First-principles data

Q: What does HSE06@PBE give for trirutile magnesium tantalate (uniaxial strain ∥ [001]: +3.6%, transverse dimensions constant)?
A: The calculated band gap is 4.73 eV.
When MgTa2O6 (P42/mnm) is measured, the optical gap is 4.28 eV (at an unstated temperature, from the absorption edge in transmission, on a single crystal).

Task: estimate the hybrid DFT (HSE06) result for Sn8SSe7 (Pm, #6).
Answer: calculated band gap 1.07 eV

Task: estimate the PBE0 result for SnGe3Te4 (Cmmm).
Answer: calculated band gap 0.00 eV

Task: estimate the DFT (PBEsol) result for the indium gallium aluminum antimonide InGa2Al3Sb6 (Cm, #8).
Answer: calculated band gap 0.55 eV

Task: estimate the DFT (LDA) result for the Cd-Ag-Zn compound CdAgZn2 (Fm-3m, #225).
Answer: calculated band gap 0.00 eV

Task: estimate the r2SCAN+rVV10 result for BiSbSe4 (Cmmm, #65) (at the lattice parameters of BiVSe4).
Answer: calculated band gap 0.00 eV

Q: What does rSCAN give for the hafnium zirconium oxide Hf3ZrO8 (P-42m, #111) (uniaxial strain ∥ [001]: +2%, transverse dimensions constant)?
A: The calculated band gap is 5.04 eV.

Task: estimate the DFT (PBEsol) result for In2NAs (R3m) (-2% biaxial strain in the (0001) plane).
Answer: calculated band gap 0.00 eV

Q: What does DFT (LDA) give for cubic perovskite lead zirconate?
A: The calculated band gap is 2.34 eV.

Task: estimate the revPBE result for the strontium lead zirconium oxide Sr2PbZrO6 (P4/mmm, #123).
Answer: calculated band gap 0.82 eV

Q: What does DFT (r2SCAN) give for Nb6AsP5 (Cm, #8) (uniaxially strained by +2% along [001])?
A: The calculated band gap is 0.00 eV.

Q: What does GW (G0W0@PBEsol) give for monoclinic zirconia ((001) biaxial strain, ε = -4.5%)?
A: The calculated band gap is 5.59 eV.
Experiment gives unstrained ZrO2 (P21/c) a band gap of 5.5 eV.